CaPbGe2O6 [P4/mmm]; GGA-PBEsol; calculated band gap 0.15 eV
Sc2InN3 [Immm], under 2 GPa; GGA-PBE; longest distance from Sc to its first shell of neighbours 2.288 Å; change in volume -1.056 %
gamma-Ge3N4 [Fd-3m], +1.5% biaxial strain in the (001) plane; PET-MAD-S 1.6 (machine-learned potential); volume 10.0 Å³/atom
Tl2SnCl6 [Fm-3m]; GGA-PBE; volume 29.9 Å³/atom; vs measured: volume = 27.53 Å³/atom (diffraction)
InGaS2 [P63mc]; PET-OMat-S+D3(BJ) (machine-learned potential); volume 23.8 Å³/atom
M'-LuTaO4 [P2/c]; PET-MAD-S 1.6 (machine-learned potential); volume 11.8 Å³/atom; vs measured: volume = 11.92 Å³/atom (diffraction)
SrTiO3 [Amm2]; GGA-PBE; energy of formation -3.16 eV/atom; vs measured: SrTiO3 (cubic, Pm-3m): formation enthalpy = -1684 kJ/mol
CdBr2, sheet; rSCAN; mean in-plane Young's modulus of the sheet 26.56 N/m
Pd2Ni2SiGe3 [Pm], (001) biaxial strain, ε = +1.2%; GGA-PBE; volume 15.0 Å³/atom
wurtzite ZnTe, (0001) biaxial strain, ε = +0.5%; HSE06@PBE; calculated band gap 1.90 eV; vs measured: ZnTe (P63mc): band gap = 2.3 eV (nanostructure, micro-photoluminescence of single nanowires at room temperature)
CdZnBr4, sheet, on the lattice of CdZnCl4; PBE+U; electron affinity 3.17 eV
W5N6 [P63/mcm]; GGA-PBE; density of states within about 0.4 eV of the Fermi level 0.153 states/eV per atom